Ba2TiSnO6 (Fm-3m), at 6 GPa / rVV10 / V/N: 13.4 Å³/atom
V2O3F (C2/m) / PBE+U / V/N: 11.0 Å³/atom
fcc Co / PBE+rVV10L / V/N: 10.7 Å³/atom; vs experimental value: volume = 11.13 Å³/atom (diffraction)
Mo1 S8 V1 W2 (Pmm2), +1% [001] uniaxial strain / GFN1-xTB (tight binding) / V/N: 16.7 Å³/atom
Al1 Ga1 Se4 Zn1 (I4̄), pressure: 2 GPa / LAK / V/N: 24.2 Å³/atom
CuPt-ordered GaAlAs₂ / PET-OMat-S+D3(BJ) (machine-learned potential) / V/N: 22.9 Å³/atom
Al1 Ga1 Sb2 (P3m1) / r²SCAN+D4 / V/N: 28.9 Å³/atom
Cu2Ag5In3 (Pm), at 6 GPa / DFT (r2SCAN) / V/N: 17.3 Å³/atom
GdScO3 (Pnma), +2% biaxial strain in the (001) plane / DFT-PBE / V/N: 13.1 Å³/atom; vs experimental value: unstrained GdScO3 (Pnma): volume = 12.47 Å³/atom (diffraction)
Ta1 W7 (P2/m) / DFT-PBEsol / V/N: 15.9 Å³/atom
Ni3Si5Bi (P3m1) / DFT-PBEsol / V/N: 15.1 Å³/atom
Nb1 O4 Ti1 (I4̄m2), +1.2% equibiaxial strain in (001) / DFT-PBEsol / V/N: 12.2 Å³/atom
Ba2 Sb1 (I4/mmm) / DFT (r2SCAN) / V/N: 43.6 Å³/atom
O4 S1 Ta2 (C2/m), pressure: 6 GPa / DFT-PBEsol / V/N: 19.7 Å³/atom
C7 Ge1 Si4 (P6̄) / GFN1-xTB (tight binding) (remark: doubtful: it relaxed to a cell whose proportions differ from the given one's by over 8%) / V/N: 15.1 Å³/atom
Li2PtC2 (P-3m1), +0.5% uniaxial strain along [11-20] / LAK / V/N: 14.0 Å³/atom
antifluorite Ir₂P / optB86b-vdW / V/N: 14.5 Å³/atom; vs experimental value: volume = 14.19 Å³/atom (diffraction)
Se2 Ta1 Te2 W1 (P6̄m2) / PBE+D3(BJ) / V/N: 22.5 Å³/atom
Bi-IV (Cmce), +1% equibiaxial strain in (100) / PET-OMAD-S (machine-learned potential) / V/N: 31.0 Å³/atom; vs experimental value: unstrained Bi (R-3m): volume = 35.39 Å³/atom (diffraction)
Al3 Cu2 Pt1 (P4/mmm) / MACE-MPA-0 (machine-learned potential) / V/N: 13.7 Å³/atom
Hf2 Mg4 N8 Si1 Sn1 (P1) / DFT-PBE / V/N: 13.3 Å³/atom
Sr3NbHf2O9 (P4/mmm) / DFT-PBEsol / V/N: 13.5 Å³/atom
Mo4 S5 Se3 (P3m1) / PBE+D3(BJ) / V/N: 18.2 Å³/atom
Cd1 Hg4 In1 Sr2 (R3̄m), +0.8% [11̄00] uniaxial strain / vdW-DF-cx / V/N: 24.8 Å³/atom